First-principles data

| Formula | Space group | System | Method | Remark | Result | measured |
|---|---|---|---|---|---|---|
| orthorhombic V2WMoS8 | Pmm2, No. 25 | +3% (010) biaxial strain | PBE+D3(BJ) | - | lattice parameter along the a axis 3.238 Å; length of lattice vector b 11.63 Å; c-axis lattice parameter 5.615 Å; ρ 5.010 g/cm3; average nearest-neighbor distance 2.376 Å; minimum first-shell distance around Mo 2.404 Å | - |
| SrMnSbF | P4/nmm | -1.5% uniaxial strain along [001] | PET-OMat-S (machine-learned potential) | doubtful: it relaxed to a cell whose proportions differ from the given one's by over 8% | ΔE vs. the undeformed cell 0.906 meV atom⁻¹; stress along the uniaxial loading direction (positive for tension) -0.760 GPa | - |
| monoclinic Sc2Ti2O7 | C2/m, No. 12 | - | r²SCAN | doubtful | hole effective mass mh* harmonically averaged over directions 1.390 m_0 | - |
| monoclinic Nb3MoSi4 | Pm, No. 6 | - | GGA-PBE | - | atomic volume 15.3 A^3/atom | - |
| trigonal ordered Mg0.25Zn0.75O | P3m1, No. 156 | uniaxial strain ∥ [1-100]: -1.6% | rigid-ion Morse (force field) | - | atomic volume 11.7 A^3/atom | - |
| gallium monoarsenide | - | - | PBE+D3(BJ) | - | ΔEf -0.31 eV atom⁻¹ | formation enthalpy -74 kJ/mol (zincblende) |
| monoclinic Na3Pb2 | C2/m, No. 12 | applied [001]–[010] shear of +1.5% | DFT-LDA | - | average nearest-neighbor distance 3.248 Å; minimum first-shell distance around Pb 3.234 Å; maximum distance from Pb to its first-shell neighbors 3.543 Å | - |
| monoclinic MgMnW2O8 | C2/m, No. 12 | - | PBE+U | - | atomic volume 14.8 A^3/atom | - |
| CuCd4As3 | P-6m2 | at 1.5 GPa | GGA-PBEsol | - | lattice parameter along the a axis 4.698 Å; c-axis lattice parameter 8.724 Å; ρ 7.350 g/cm3; average nearest-neighbor distance 2.721 Å; minimum first-shell distance around Cd 2.712 Å; maximum distance from Cd to its first-shell neighbors 3.170 Å | - |
| hcp Ir | P63/mmc | -3% biaxial strain in the (0001) plane | GGA-PBEsol | - | density of states N(E) averaged over approximately EF ± 0.2 eV 1.091 states/eV per atom; Fermi velocity averaged over the Fermi surface 5.980 10⁵ m/s; ΔE vs. the undeformed cell 58.36 meV atom⁻¹; avg. in-plane stress (+ = tension) -24.58 GPa | - |
| monoclinic TiPt2CoSi4 | Pm, No. 6 | - | MACE-MPA-0 (machine-learned potential) | - | bulk modulus B0 164 GPa | - |
| trigonal CoNi2Ru | P3m1, No. 156 | - | GGA-PBEsol | - | net magnetization 0.55 μ_B/atom | - |
| cubic NiSc | Pm-3m, No. 221 | +3% (001) biaxial strain | GGA-PBEsol | - | lowest q = 0 optical phonon frequency ν_opt (minus sign if imaginary) 184.9 cm-1 | - |
| trigonal SbGaP2 | P3m1, No. 156 | - | GGA-PBEsol | - | ΔEf 0.02 eV atom⁻¹ | - |
| monoclinic Ag6GeCrS8 | Pm, No. 6 | -1% (010) biaxial strain | PET-OMAD-S (machine-learned potential) | - | atomic volume 21.0 A^3/atom | - |
| monoclinic W2Mo2SSe7 | Pm, No. 6 | +3% (001) biaxial strain | r²SCAN+D3(BJ) | - | theoretical energy band gap 0.64 eV | - |
| orthorhombic Mg3AsBi | Cmme, No. 67 | at 4 GPa | r²SCAN+D3(BJ) | - | density of states N(E) averaged over approximately EF ± 0.2 eV 0.211 states/eV per atom | - |
| lonsdaleite (C) | P63/mmc | at 8 GPa | GW (G₀W₀@PBEsol) | - | theoretical min. direct gap 6.673 eV | C (Fd-3m) at ambient pressure: smallest direct gap 7.3 eV (ultraviolet reflectance with Kramers-Kronig analysis) |
| trigonal SnMoSe2S2 | P3m1, No. 156 | - | PBE+D3(BJ) | - | ρ 5.824 g/cm3; average nearest-neighbor distance 2.554 Å; lattice parameter along the a axis 3.432 Å; c-axis lattice parameter 12.21 Å; ⟨dNN⟩ (Sn site, 6-fold coordination) 2.630 Å | - |
| fluorite-type cobalt disilicide | - | -1.2% (001) biaxial strain | CHGNet 0.3.0 (machine-learned potential) | without LO-TO splitting | highest-frequency Γ mode without LO–TO splitting 291 cm-1 | - |
| CuPt-ordered In0.5Ga0.5P | R3m, No. 160 | - | GGA-PBE | - | ρ 4.331 g/cm3; average nearest-neighbor distance 2.434 Å; lattice parameter along the a axis 4.053 Å; c-axis lattice parameter 19.93 Å; ⟨dNN⟩ (P site, 4-fold coordination) 2.486 Å | - |
| ferberite (ferrous tungstate) | P2/c, No. 13 | spin-unpolarized | LAK | - | theoretical min. direct gap 0.341 eV | - |
| hexagonal NiC6 | P6/mmm, No. 191 | - | r²SCAN+rVV10 | - | density of states N(E) averaged over approximately EF ± 0.2 eV 0.057 states/eV per atom | - |
| wurtzite aluminium arsenide | - | - | PET-MAD-S 1.6+D3(BJ) (machine-learned potential) | - | arithmetic mean of the Voigt and Reuss shear moduli 39.91 GPa; Young's modulus (Voigt–Reuss–Hill average) 100.9 GPa; C11 131.3 GPa; C12 48.79 GPa; C13 32.75 GPa; C33 151.5 GPa | AlAs (F-43m): shear modulus 42.4 GPa, Young's modulus 116 GPa |
| trigonal HfTi2N3 | P-3m1, No. 164 | - | LDA (VWN) | - | density of states N(E) averaged over approximately EF ± 0.2 eV 0.356 states/eV per atom | - |
| cubic Al4As3N | P-43m, No. 215 | - | GGA-PBEsol | - | ρ 3.813 g/cm3; average nearest-neighbor distance 2.161 Å; lattice parameter along the a axis 5.325 Å; mean first-shell distance ⟨R⟩ for the Al site 2.003 Å | - |
| CrV3O6 | R3 | - | PET-OMat-S (machine-learned potential) | - | bulk modulus B0 193 GPa | - |
| TaRu | P4/mmm | +1.2% uniaxial strain along [100] | GGA-PBE | - | atomic volume 16.0 A^3/atom | unstrained TaRu (P4/mmm): volume 15.96 Å³/atom (diffraction) |
| hexagonal gallium mononitride | P-6m2, No. 187 | - | DFT-LDA | - | lowest q = 0 optical phonon frequency ν_opt (minus sign if imaginary) -124.5 cm-1 | - |
| orthorhombic In2AlPAs2 | Imm2, No. 44 | - | rev-vdW-DF2 | doubtful: the gap is so narrow that the bands may be inverted | hole effective mass mh* harmonically averaged over directions 0.066 m_0 | - |
| tetragonal Ir2CoNiAl4 | P4/mmm, No. 123 | - | GGA-PBE | - | theoretical energy band gap 0.00 eV | - |
| tetragonal Al3PAs2 | I-4m2, No. 119 | with the lattice vectors of Ga3PAs2 | DFT-LDA | - | average nearest-neighbor distance 2.389 Å; ⟨dNN⟩ (Al site, 4-fold coordination) 2.398 Å | - |